Calculated properties

| Crystal | Symmetry | System | Method | Remark | Result | experiment |
|---|---|---|---|---|---|---|
| Y5CoGe3 | P63/mcm, No. 193 | - | r2SCAN meta-GGA | - | net spin moment 0.02 Bohr magnetons per atom | - |
| AlNbSe4Br4 | P-1, No. 2 | - | r²SCAN+D4 | - | cell volume per atom 29.4 A^3/atom | - |
| ScNiAl | Cmcm | - | r2SCAN meta-GGA | - | net spin moment 0.00 Bohr magnetons per atom | - |
| V3AlB2 | Pmmn, No. 59 | - | r2SCAN meta-GGA | - | theoretical density 5.20 g/cm³; energy relative to competing phases 93 meV/atom; E_coh per atom 5.63 eV atom⁻¹; DOS at the Fermi level 0.52 per eV per atom | - |
| Co2Si3 | P-3m1, No. 164 | - | r2SCAN meta-GGA | - | cell volume per atom 11.6 A^3/atom | - |
| GdNi3IrB | P6/mmm, No. 191 | - | r2SCAN meta-GGA | - | cell volume per atom 13.0 A^3/atom | - |
| Pb2ZnWO6 | Cm | - | r²SCAN+rVV10 | - | cell volume per atom 13.2 A^3/atom | - |
| Be2AlB | I4mm, No. 107 | - | r2SCAN meta-GGA | - | net spin moment 0.00 Bohr magnetons per atom | - |
| LiBa4AsSe3 | P63/mmc | - | HSE06 hybrid DFT | - | calculated lowest direct bandgap 2.20 eV | - |
| AgUF6 | Ia-3 | - | r²SCAN+U | the magnetic order is undecided | site magnetic moment (max.) 0.89 μB; magnetisation μ0M 0.09 T; min(E_non-FM) − EFM 0.0 meV per magnetic atom | - |
| cementite-type Cr3C | - | - | r2SCAN meta-GGA | - | theoretical density 7.16 g/cm³; energy relative to competing phases 113 meV/atom; E_coh per atom 4.41 eV atom⁻¹; DOS at the Fermi level 0.60 per eV per atom | - |
| pyrite-type MnSe2 | - | - | r2SCAN meta-GGA | - | site magnetic moment (max.) 4.35 μB; magnetisation μ0M 0.00 T; min(E_non-FM) − EFM -111 meV per magnetic atom | ordered moment 5 μB (cubic, for Mn, 4.2 K); MnSe2 (P-3m1): saturation moment per atom 1.3 μB (monolayer, film, approximate, MBE-grown on GaSe-seeded GaAs) |
| CuZn2AlTe4 | Pmn21, No. 31 | - | HSE06 hybrid DFT | - | calculated bandgap energy 2.24 eV | - |
| RbLiHgCl4 | I-4, No. 82 | - | r²SCAN+rVV10 | - | cell volume per atom 29.1 A^3/atom | - |
| FeF2 | P31m, No. 157 | - | DFT (PBE) | - | cell volume per atom 14.7 A^3/atom | FeF2 (P42/mnm): volume 12.17 Å³/atom (diffraction) |
| KAuBr4 | I4/mcm | - | DFT (PBE) | - | calculated bandgap energy 0.93 eV | - |
| LiNbOsSn | F-43m, No. 216 | - | r2SCAN meta-GGA | - | cell volume per atom 15.8 A^3/atom | - |
| LiMo3AsS5 | Cmc21, No. 36 | - | r2SCAN meta-GGA | - | calculated lowest direct bandgap 1.27 eV | - |
| LaAgNb2O7 | I-4m2, No. 119 | - | HSE06 hybrid DFT | - | calculated bandgap energy 2.63 eV | - |
| Cr3TiO6 | P1, No. 1 | - | r²SCAN+rVV10 | the magnetic order is undecided | site magnetic moment (max.) 2.38 μB; magnetisation μ0M 0.24 T; magnitude of the spin polarization at the Fermi level 100 %; min(E_non-FM) − EFM -66 meV per magnetic atom | - |
| SrIn2S4 | Cccm, No. 66 | - | DFT (PBE) | - | cell volume per atom 26.9 A^3/atom | SrIn2S4 (Fddd): volume 25.66 Å³/atom (diffraction) |
| Sb4Si3O12 | P-43m | - | DFT (PBE) | - | cell volume per atom 25.5 A^3/atom | - |
| K3Ac2Ta3O12 | R-3, No. 148 | - | HSE06 hybrid DFT | - | net spin moment 0.00 Bohr magnetons per atom | - |
| Tl3ZnBr5 | Pnma | no spin | r²SCAN+rVV10 | - | cell volume per atom 32.1 A^3/atom | - |